DFT results

r²SCAN predicts that B-Ta2O5 (biaxially strained by -1% in the (100) plane) has a harmonic average of the effective mass of holes over crystal directions of 3.795 m0, an elastic strain energy of 2.555 meV per atom and an average in-plane normal stress (+ tensile, − compressive) of -3.058 GPa.

optB86b-vdW gives InGa6P4As3 (space group R3m, no. 160) (remark: doubtful: it includes the strain energy of another functional's geometry) a ΔHf of -0.32 eV atom⁻¹.

GGA-PBEsol gives MoNi7 (space group Fm-3m) (-4.5% biaxial strain in the (001) plane) a spin polarisation in the vicinity of the Fermi level of -19.98 %, a maximum local spin moment of 0.461 μ_B, an elastic strain energy of 47.24 meV per atom and an average in-plane normal stress (+ tensile, − compressive) of -16.51 GPa.

HSE predicts that CsKSeF6 (space group P312, no. 149) has an atomic volume of 22.9 Å³/atom.

PBEsol+DMFT gives ErZrCo2 (space group P4/mmm, no. 123) (remark: 4f levels left out) a calculated band gap of 0.00 eV.

r²SCAN gives MgCu2Zn3Si2 (space group P3m1, no. 156) a calculated density of 5.525 g/cc, a ⟨dNN⟩ of 2.483 Å, a cell parameter a of 3.994 Å, a cell parameter along the c axis of 8.784 Å and an average nearest-neighbor distance at the 11-coordinate Cu site of 2.672 Å.

LDA gives CoO (space group F-43m) (spins parallel) an atomic volume of 9.8 Å³/atom. In experiments on CoO (Fm-3m), the volume is 9.65 Å³/atom (diffraction).

r2SCAN+D3(BJ) predicts that Sn2S3Se (space group P-1, no. 2) (biaxially strained by -1.2% in the (001) plane) has a cell parameter a of 6.402 Å, a b of 7.310 Å, a cell parameter along the c axis of 7.400 Å, a calculated density of 4.818 g/cc, a ⟨dNN⟩ of 2.580 Å and a d_min(Se–first shell) of 2.672 Å.

HSE gives Pb2S3 (space group P21/c, no. 14) a calculated density of 6.563 g/cc, a ⟨dNN⟩ of 2.627 Å, a cell parameter a of 8.891 Å, a b of 6.585 Å, a cell parameter along the c axis of 9.661 Å and a cell angle beta (conventional cell) of 114.0 °.

r2SCAN+rVV10 gives 2H-VS2 (applied [1-100]–[0001] shear of +1.2%) a magnetic moment of 0.32 Bohr magnetons per atom.

r²SCAN predicts that K2MgZrSe3S (space group Pm) has an atomic volume of 25.5 Å³/atom.

SCAN predicts that SnSi2O6 (space group C222, no. 21) (lattice fixed to that of Si2GeO6) has a me* of 0.62 m0.

r²SCAN gives Sc2Zr6SO (space group Fm-3m) a calculated band gap of 0.00 eV.

PET-OMat-S (machine-learned potential) predicts that Ba2Ge2AsP3 (space group C2, no. 5) (+1.6% uniaxial strain parallel to [001]) has an elastic strain energy of 1.502 meV per atom and an applied uniaxial stress (σ > 0 for tension) of 1.119 GPa.

LDA predicts that C18H8S4 (space group P21/c, no. 14) (remark: doubtful: it includes the strain energy of another functional's geometry) has a ΔHf of 0.07 eV atom⁻¹.

r²SCAN gives AlPt2Cu5 (space group C2/m, no. 12) a calculated band gap of 0.00 eV.

HSEsol gives LaOH (space group F-43m, no. 216) (remark: doubtful) a harmonic average of the effective mass of holes over crystal directions of 1.269 m0.

GGA-PBEsol gives In3S4 (space group Cmmm, no. 65) (-2% uniaxial strain parallel to [010]) a calculated band gap of 0.00 eV.

GGA-PBEsol gives SnSi2O4 (space group Pmc21, no. 26) a density of states within about 0.4 eV of the Fermi energy of 0.127 states/eV per atom.

r²SCAN predicts that YNiPb (space group P63/mmc, no. 194) has a calculated density of 9.222 g/cc, a ⟨dNN⟩ of 2.810 Å, a cell parameter a of 4.553 Å, a cell parameter along the c axis of 7.118 Å and an average nearest-neighbor distance at the 3-coordinate Ni site of 2.629 Å.

LDA gives PdBiSn (space group R3m, no. 160) a density of states within about 0.2 eV of the Fermi energy of 0.486 states/eV per atom.

PET-OMat-S (machine-learned potential) predicts that Al5As2Sb3 (space group R-3m) (-1% uniaxial strain along [0001]) has an atomic volume of 21.5 Å³/atom.

MACE-MPA-0 (machine-learned potential) gives MgCo2In (space group P4/mmm) a Hill-averaged shear modulus GH of 50.07 GPa, a Young's modulus (Voigt–Reuss–Hill average) of 129.4 GPa, an elastic stiffness coefficient c11 of 194.1 GPa, an elastic stiffness coefficient c12 of 35.06 GPa, an elastic stiffness coefficient c13 of 90.57 GPa and an elastic stiffness coefficient c33 of 118.3 GPa.

MACE-MPA-0 (machine-learned potential) predicts that Zn3S2Se (space group R3m) has an atomic volume of 21.4 Å³/atom.